At the r²SCAN level, RhGa3 (P42/mnm) shows an E_f of -0.43 eV atom⁻¹. Experiment gives it a formation enthalpy of -179.6 kJ/mol (powder, high-temperature direct synthesis calorimetry).
According to PBE0, AlB2-type ZrB2 (P6/mmm) has an E_f of -1.12 eV atom⁻¹. In the lab, ZrB2 (P6/mmm) shows a formation enthalpy of -322.6 kJ/mol, or -1.115 eV/atom (C32, 298 K).
According to HSE06+D3, EuZn2P2 (P-3m1) has an E_f of -0.86 eV atom⁻¹.
According to HSE06, CsCl-type HfCo has an E_f of -0.50 eV atom⁻¹. In experiments on it, the formation enthalpy is -85.7 kJ/mol (by direct synthesis calorimetry).
At the r2SCAN0 level, NbCo3 (P63mc) shows an E_f of -0.06 eV atom⁻¹. Experimentally, NbCo3 (phase not stated) has a formation enthalpy of -14.1 kcal/mol (298 K).
At the HSE06 level, orthorhombic PtSi (Pnma) shows an E_f of -0.78 eV atom⁻¹. Experiment gives it a formation enthalpy of -120 kJ/mol, or -0.62 eV/atom (298.15 K).
According to r²SCAN, NaCl-type GdAs has an E_f of -1.73 eV atom⁻¹. As measured, it has a formation enthalpy of -1.61 eV/atom (NaCl structure).
According to r2SCAN+D3, NaAlGe (P4/nmm) has an E_f of -0.27 eV atom⁻¹.
At the rVV10 level, C40 NbSi2 (P6222) shows an E_f of -0.42 eV atom⁻¹. In the lab, it shows a formation enthalpy of -138.1 kJ/mol (hexagonal, 298 K).
According to LAK, NiTa2O6 (P42/mnm) has an E_f of -2.84 eV atom⁻¹.
At the HSE06 level, FeOCl (Pmmn) shows an E_f of -1.49 eV atom⁻¹. Experiment gives it a formation enthalpy of -1.406 eV/atom (298 K).
At the r2SCAN+D4 level, shcherbinaite (V2O5) shows an E_f of -2.50 eV atom⁻¹. In the lab, it shows a formation enthalpy of -1551.3 kJ/mol, or -2.2969 eV/atom (298 K).